DFT results

[HLE16] CdO [Pmmn], neutral Cd vacancy (site 1 of 2), 24-atom host supercell: net spin moment of the cell = 2 μB, largest spin moment on one atom = 0.681 μB
[r2SCAN] MnRu2As [Fm-3m], (110) slab, 4.2 Å thick layer (remark: doubtful): surface energy = 1.58 J/m2
[PBEsol] Ti2Co6B [Fm-3m], (111) slab, 12.5 Å thick layer: magnetic moment = 0.32 μB/atom
[HSE06] LiNbTe2 [P6_3/mmc], neutral Li on the Nb site, 32-atom host supercell: calculated gap between filled and empty levels = 0.000 eV
[r²SCAN+rVV10] Nb2Mo2S3Se5 [Cm]: density of states within about 0.4 eV of the Fermi level = 0.324 states/eV per atom
[r2SCAN] Ga4Al3P3As4 [R3m], neutral interstitial P, 42-atom host supercell: largest shift of a host atom = 1.078 Å
[r2SCAN] NaZr2TiF11 [C2/m], neutral interstitial O atom, 30 atoms per supercell, pure elements as reference: formation energy = -5.01 eV
[rVV10] CrPS4 [C2/m], As substitutional on P, 1 in every 6 substituted: net spin moment of the cell = 18 μB, largest spin moment on one atom = 2.719 μB
[SCAN+rVV10] Ti10Al3Sb3 [P-62m], Cd substitutional on Sb, 1 in every 6 substituted (remark: doubtful: it includes the strain energy of another functional's geometry): substitution energy = 2.03 eV
[HSEsol+SOC] MgAgPdZn [Pmmm] (remark: doubtful: it relaxed to a cell whose proportions differ from the given one's by over 8%): volume = 15.4 Å³/atom
[MACE-MPA-0 (machine-learned potential)] Cd3Zn3SSe5 [P3m1], In substitutional on Cd (site 3 of 3), 1 in every 9 substituted: substitution energy = 0.44 eV
[HSE06] InGa5As4Sb2 [Pmm2], Si substituting for Ga (site 3 of 5), 1 in 10: calculated widest gap near the Fermi level = 0.354 eV, calculated gap between filled and empty levels = 0.000 eV
[PBE0] TiO2-II, Rh substitutional on Ti, 1 in every 8 substituted: calculated widest gap near the Fermi level = 2.450 eV, calculated gap between filled and empty levels = 2.450 eV, net spin moment of the cell = 1 μB, largest spin moment on one atom = 0.606 μB [experimental value: TiO2 (Pbcn): band gap 3.18 eV (powder, nanostructure, valence-loss EELS and UV-VIS diffuse reflectance)]
[AM05] Ca2HfO4 [Pbam], Bi substitutional on Hf, 1 in every 4 substituted (remark: doubtful): net spin moment of the cell = 0.500 μB, largest spin moment on one atom = 0.099 μB
[r2SCAN] Ag2GaBSe4 [I-4], Hg substitutional on Ga, 1 in every 4 substituted: lattice constant a = 5.862 Å, lattice constant c = 10.39 Å, mean distance from the doped site to its 4 nearest neighbours = 2.643 Å, change in volume per atom = 1.656 %
[PBEsol] Ba3Cr2S6 [R-3c], neutral Ba vacancy, 44-atom host supercell (remark: not the ground state): net spin moment of the cell = 22 μB, largest spin moment on one atom = 2.616 μB